DFT results

Q: What does r2SCAN meta-GGA give for Cs₂LiAlF₆ in R3̄m, no. 166?
A: The crystal density is 4.46 g cm⁻³, the decomposition energy (negative if stable) is 20 meV/atom and the cohesive energy (E_coh) is 4.62 eV atom⁻¹.

Task: estimate the r2SCAN+U+rVV10 result for MnSnI4 in C2/m.
Answer: cell volume per atom 37.6 Å³/atom

Task: estimate the DD-r2SCANH with spin-orbit coupling result for matlockite (PbClF) in P4/nmm.
Answer: energy by which the lowest direct gap exceeds the band gap with the DD-r2SCANH functional 0.06 eV

Task: estimate the HSE06 hybrid DFT result for AgBa₂O₃ in Immm, no. 71.
Answer: cell volume per atom 18.1 Å³/atom

Q: What does r2SCAN+rVV10 give for K2CuPdCl6 in P21/m?
A: The maximum atomic magnetic moment μ_max is 0.58 μB, the saturation magnetization is 0.00 T and the energy of the lowest non-ferromagnetic order relative to the ferromagnetic state is -6.7 meV per magnetic atom.

Q: What does r2SCAN meta-GGA give for ScAuAl in P-6m2 (no spin)?
A: The cell volume per atom is 18.6 Å³/atom.

Q: What does HSE06 hybrid DFT give for low-BaSi₂O₅?
A: The computed direct band gap is 6.75 eV, the crystal density is 3.72 g cm⁻³ and the decomposition energy (negative if stable) is -4 meV/atom.
Experiment gives BaSi2O5 (Pnma) a density of 3.73 g/cm³.

Q: What does r2SCAN meta-GGA give for Heusler LiAg₂Sn in Fm3̄m, no. 225?
A: The total magnetic moment per atom is 0.00 μB/atom.

Task: estimate the HSE06 hybrid DFT result for KErO₂ in R3̄m, no. 166.
Answer: cell volume per atom 15.6 Å³/atom
Experimentally, it has a volume of 15.78 Å³/atom (diffraction).

Task: estimate the GW (G0W0 from r2SCAN) result for Cs₂SnO₃ in Cmcm, no. 63 (start: r²SCAN).
Answer: computed electronic band gap 4.90 eV

Task: estimate the r2SCAN meta-GGA result for Rb₂GaTa₃O₁₀ in Cm, no. 8.
Answer: formation energy -2.77 eV atom⁻¹

Task: estimate the DFT (PBE) result for ScTa₃Os₂Pt₂ in P4/mmm, no. 123.
Answer: crystal density 16.79 g cm⁻³, decomposition energy (negative if stable) 86 meV/atom, cohesive energy (E_coh) 7.58 eV atom⁻¹ and DOS at E_F 0.93 per eV per atom

Task: estimate the r2SCAN meta-GGA result for KNiSe in Pnma, no. 62.
Answer: cell volume per atom 24.6 Å³/atom

Q: What does DFT (PBE) give for Cu2GeSe3 in Cc?
A: The formation energy is -0.24 eV atom⁻¹.
Experiment gives Cu2GeSe3 (Cc) a formation enthalpy of -170 kJ/mol, or -0.3 eV per atom (at 298 K, by electromotive force measurements).

Task: estimate the r2SCAN meta-GGA result for Li₂NiF₆ in P4₂/mnm, no. 136.
Answer: computed direct band gap 2.12 eV

Q: What does r2SCAN+rVV10 give for AgHgSbSe₂S in Cmc2₁, no. 36?
A: The formation energy is -0.16 eV atom⁻¹.

Task: estimate the r2SCAN+rVV10 result for NaC₄Bi₂ in P2₁/m, no. 11.
Answer: total magnetic moment per atom 0.00 μB/atom

Q: What does HSE06 hybrid DFT give for NbTeSCl₂ in Cm, no. 8?
A: The computed electronic band gap is 1.55 eV.

Task: estimate the spin-polarised G0W0 from HSE06 result for NiIBr in P6₃mc, no. 186.
Answer: E(lowest unoccupied d) − E_CBM (G₀W₀/HSE06) 0.00 eV

Q: What does r2SCAN meta-GGA give for GdCrNbN4 in Amm2?
A: The cell volume per atom is 11.2 Å³/atom.

Q: What does r2SCAN+rVV10 give for TlSb in P2₁/c, no. 14?
A: The total magnetic moment per atom is 0.00 μB/atom.

Task: estimate the r2SCAN meta-GGA result for CeMn₂SiN in Cmcm, no. 63.
Answer: formation energy -0.88 eV atom⁻¹

Q: What does r2SCAN meta-GGA give for CsPrCdTe₃ in Cmcm, no. 63 (remark: 4f levels left out)?
A: The computed electronic band gap is 1.88 eV.

Task: estimate the r2SCAN+rVV10 result for LuSiSe3 in R-3.
Answer: formation energy -1.27 eV atom⁻¹